First-principles data

hybrid DFT (HSE06) predicts that monoclinic Cd<sub>6</sub>SSe<sub>4</sub>Te (C2) has a computed E<sub>g</sub> (direct) of 1.462 eV. hybrid DFT (HSE06) predicts that a thin film exposing the (010) face of AlCu (about 8 Å thick (on the ordered crystal's own axes), with Ti for the outermost Al) has a computed electronic band gap of 0.00 eV. BEEF-vdW predicts that tetragonal Au<sub>3</sub>Ba<sub>2</sub>GeSn<sub>4</sub> (P-4m2) has a density of states within about 0.4 eV of the Fermi energy of 0.387 states/eV per atom. Experimentally, Cr3Pt (Pm-3n) has a volume of 13.03 Å³/atom (diffraction). DFT-PBEsol gives A15 Cr<sub>3</sub>Pt (Pm-3n) an average volume per atom of 12.3 Å³ per atom.